Calculated properties

* Pd4S(100) surface (P-421c, #114), 7.6 Å thick layer: DFT-LDA workfunction 5.18 eV
* HfC (P63mc): r2SCAN meta-GGA (remark: doubtful: it includes the strain energy of another functional's geometry) formation energy per atom -0.60 eV per atom; vs experiment: HfC (fcc metal sublattice, Fm-3m): formation enthalpy = -208 kJ/mol (298 K)
* zinc blende SZn: PET-OMAD-S+D3(BJ) (machine-learned potential) Voigt–Reuss–Hill shear modulus 33.20 GPa, Hill-averaged Young's modulus 87.68 GPa, stiffness matrix element C11 107.3 GPa, stiffness matrix element C12 68.35 GPa, stiffness matrix element C44 47.43 GPa, Hill-averaged Poisson ratio 0.320; vs experiment: shear modulus = 32.3 GPa (sphalerite, isotropic polycrystalline average), Young's modulus = 75 GPa (zincblende), C11 = 98.1 GPa (zinc blende), C12 = 65.34 GPa (cubic, single crystal, 298 K, constant E), C44 = 46.1 GPa (at room temperature, on a single crystal), Poisson's ratio = 0.31 (sphalerite, isotropic polycrystal average)
* ferrite (Fe), (001) face, 8.5 Å thick layer: DFT-LDA net magnetic moment μ 2.54 μB per atom